According to DFT (LDA), VSiCSn [Pmm2] has a net magnetic moment μ of 0.64 Bohr magnetons per atom. At the DFT-r2SCAN level, CsO4OsRb [C2] shows a total energy with respect to the I-4 configuration with 100% unlike-atom pairs of -0.313 meV/atom. At the DFT-r2SCAN level, Ca3LaSe4 [Cmmm] shows a lattice parameter a of 8.483 Å, a unit-cell edge length b of 11.97 Å, a cell length c of 4.215 Å, a density of 4.461 g/cm³ and a nearest-neighbor distance averaged over all atoms of 2.972 Å. According to HSE06+D3(BJ), Se8Ta2WZr [P-6m2] has a N(E) within ~0.4 eV of E_F of 0.293 states/eV per atom. At the MACE-MPA-0 (machine-learned potential) level, Cu3AsSe4 [I-42m] (+1% biaxial strain in the (110) plane) shows a V/N of 22.5 Å³/atom. At the DFT-PBEsol level, Co7Cu [Fm-3m] (constrained to the Pd7Cu lattice) shows a bulk modulus B_0 of 29 GPa. According to SCAN+rVV10, Ni7Ta [C2/m] (ferromagnetic) has a net magnetic moment μ of 0.27 Bohr magnetons per atom. According to PBE+U, Rb2Mn2Nb4O13 [C2/m] has a V/N of 15.4 Å³/atom. Experimentally, Ag2GeS3 (Cmc21) has a smallest direct gap of 2.13 eV (powder, UV-vis diffuse reflectance). According to DFT (LDA), Ag2GeS3 [Cc] has a computed minimum direct band gap of 0.316 eV. At the mBJ level, ClCs2I3Mg [Immm] shows an average electron effective mass of 0.59 m0. According to r2SCAN+rVV10, AlCo2Sn2 [P-3m1] has a V/N of 15.7 Å³/atom. According to DFT-PBEsol, NaAgTlPO4 [I-4] has a formation energy of -1.61 eV/atom. According to DFT-HSE06, Pd4Ni4Pt [I4/mmm] has a computed energy gap of 0.00 eV. According to DFT-PBEsol, InLaS2 [R-3m] (at p = 1 GPa) has a m_h* (harmonic average over directions) of 0.337 m0. According to EAM (force field), Ag7Cu [I4/mmm] has a V/N of 16.6 Å³/atom. According to DFT-r2SCAN, Cl5MnRb3 [I4/mcm] (constrained to the Cs3MnCl5 lattice) has a single-crystal elastic constant C44 of 5.09 GPa, a largest local spin magnetic moment μ_spin of 4.408 Bohr magnetons, a polycrystalline Poisson's ratio ν (Hill average) of 0.240, a polycrystalline longitudinal sound velocity of 2.288 km/s, a transverse sound velocity v_t of the polycrystalline aggregate of 1.339 km/s and a θ_D from the mean sound velocity of 134.8 K.